DFT results

SnGe3Si2N8 [Pm, No. 6] / GGA-PBE / volume: 13 Å³/atom
thortveitite (Sc2Si2O7) [C2/m] / CHGNet 0.3.0+D3(BJ) (machine-learned potential) / volume: 12 Å³/atom; vs experimental value: volume = 11.47 Å³/atom (diffraction)
PdPtS2 [I4122] / r²SCAN / volume: 19 Å³/atom
ZrSn2S3Se3 [Cm, No. 8] / r²SCAN+D3(BJ) / volume: 25 Å³/atom
PdSeS [Pca21, No. 29] / GGA-PBEsol (remark: doubtful: it relaxed to a cell whose proportions differ from the given one's by over 8%) / volume: 20 Å³/atom
AlCu [P-6m2, No. 187] / EAM (force field) / volume: 13 Å³/atom; vs experimental value: AlCu (C2/m): volume = 14.03 Å³/atom (diffraction)
Cu3TaSe3S [R3m] / GGA-PBE / volume: 23 Å³/atom
In3GaAsN3 [Pm, No. 6] / GGA-PBEsol / volume: 17 Å³/atom
Rb2KAsCl6 [Fm-3m, No. 225] / GGA-PBEsol / volume: 31 Å³/atom
ordered HgS0.5Te0.5 [R3m, No. 160] / Stillinger-Weber (force field) / volume: 29 Å³/atom
Cs4SnPb3Br12 [Im-3m, No. 229] / GGA-PBEsol / volume: 40 Å³/atom
SnO [Pmn21] / PET-OMAD-S+D3(BJ) (machine-learned potential) (remark: doubtful: it relaxed to a cell whose proportions differ from the given one's by over 8%) / volume: 17 Å³/atom; vs experimental value: SnO (P4/nmm): volume = 17.48 Å³/atom (diffraction)
MnCrFe8B4Si2 [I4/m] / PET-OMat-S (machine-learned potential) / volume: 10 Å³/atom
HfTiO4 [I-4m2] / GGA-PBE / volume: 13 Å³/atom
Cs3BrI2 [P4/mmm, No. 123] / GGA-PBEsol / volume: 43 Å³/atom
MoSe2 [Cm, No. 8] / PBE+D3(BJ) / volume: 20 Å³/atom
tuite (Ca3P2O8) / SevenNet-l3i5 (machine-learned potential) / volume: 12 Å³/atom; vs experimental value: volume = 11.42 Å³/atom (diffraction)
ordered InTe0.5Se0.5 [R3m, No. 160] / PBE+D3(BJ) / volume: 32 Å³/atom
Ca2AsCl [P3m1, No. 156] / GGA-PBEsol / volume: 29 Å³/atom
TaNbTeSe7 [P1, No. 1] / r²SCAN / volume: 24 Å³/atom
HfZrSi2O8 [I-4m2] / MACE-MPA-0 (machine-learned potential) / volume: 11 Å³/atom
ordered W0.5Mo0.5Si2 [Cmme, No. 67] / GGA-PBE / volume: 14 Å³/atom
W3MoS6Se2 [Cm] / PBE+D3(BJ) / volume: 18 Å³/atom
Ta2Nb4N3 [C2/m, No. 12] / GGA-PBE / volume: 14 Å³/atom
AgGaBr4 [Cmcm, No. 63] / LDA / volume: 31 Å³/atom
Cd3ZnSe2S2 [Pmm2, No. 25] / LDA / volume: 24 Å³/atom
Cu3Ni [Pm-3m, No. 221] / EAM (force field) / volume: 12 Å³/atom
fluorite CdF2 [Fm-3m] / GGA-PBE / volume: 14 Å³/atom; vs experimental value: volume = 13.03 Å³/atom (diffraction)
2H-Ag / MEAM (force field) / volume: 17 Å³/atom; vs experimental value: volume = 17.81 Å³/atom (diffraction)
AgCuAs2S2 [Pmn21, No. 31] / GGA-PBE / volume: 22 Å³/atom
D024 TiPd3 / GGA-PBE / volume: 15 Å³/atom; vs experimental value: TiPd3 (Pm-3m): volume = 13.94 Å³/atom (diffraction)
Ca6As2Cl3Br3 [P-4m2] / GGA-PBEsol / volume: 27 Å³/atom